Calculated properties

| Compound | Space group | Functional | Compression modulus [GPa] | measured |
|---|---|---|---|---|
| ScGa | Cmcm | r2SCAN meta-GGA | 83 | - |
| Y2GaS | Cmcm | r²SCAN+rVV10 | 86 | - |
| G-phase Hf6Co16Si7 | - | r2SCAN meta-GGA | 207 | - |
| α-AlF3 | R-3c | r²SCAN+rVV10 | 53 | bulk modulus = 53.06 GPa (powder, 295 K, diamond-anvil X-ray diffraction) |
| ScNi3As2 | C2/m | DFT-LDA | 173 | - |
| TlSnTe2 | P-3m1 | r²SCAN+rVV10 | 37 | - |
| Ta2Nb3 | I4/mmm | r2SCAN meta-GGA | 186 | - |
| ScMgCo4B4 | P4/mmm | r2SCAN meta-GGA | 188 | - |
| Sc4Se3S2 | C2/m | r2SCAN meta-GGA | 66 | - |
| ZrNbN2 | P63/mmc | r2SCAN meta-GGA | 292 | - |
| Ni2O3 | R-3c | r²SCAN+U | 205 | - |
| MnSn15Te16 | Im-3m | r²SCAN+rVV10 | 39 | - |
| ScSn3 | Cmcm | r2SCAN meta-GGA | 65 | - |
| Fe12CoGe3 | Pm-3m | r2SCAN meta-GGA | 160 | - |
| Pr2AlTe | Cmcm | r2SCAN meta-GGA | 58 | - |
| MoRhP | Pnma | r2SCAN meta-GGA | 254 | - |
| Sr8Y3Cu8GaNb4O32 | Imm2 | r2SCAN meta-GGA | 139 | - |
| In2AlAs3 | I-4m2 | r²SCAN+rVV10 | 66 | - |
| Hf2Ir | Fd-3m | r2SCAN meta-GGA | 167 | - |
| Zn4TeSe3 | I-42m | r²SCAN+rVV10 | 63 | - |
| Li4Co2Si3O10 | C2/c | r²SCAN+U | 92 | - |
| LiRh2Sb | Fm-3m | r2SCAN meta-GGA | 166 | - |
| Ti4Co4Ge7 | I4/mmm | r2SCAN meta-GGA | 172 | - |
| KZn4SbO7 | P63mc | r2SCAN meta-GGA | 148 | - |
| Li2Mn3Si3O10 | C2/c | r²SCAN+U | 96 | - |
| TaWMo | Fmm2 | r2SCAN meta-GGA | 264 | - |
| MnCu8 | I4/mmm | r²SCAN+rVV10 | 158 | - |
| CaNi3ZnAl | P-6m2 | r2SCAN meta-GGA | 114 | - |
| BiMnO(AsO4) | P-1 | r²SCAN+U | 61 | - |
| PbFCl-type LaSeF | P4/nmm | r2SCAN meta-GGA | 88 | - |
| Nb2AlB6 | P6/mmm | r²SCAN+rVV10 | 249 | - |
| GdCu5Al7 | Imm2 | r2SCAN meta-GGA | 119 | - |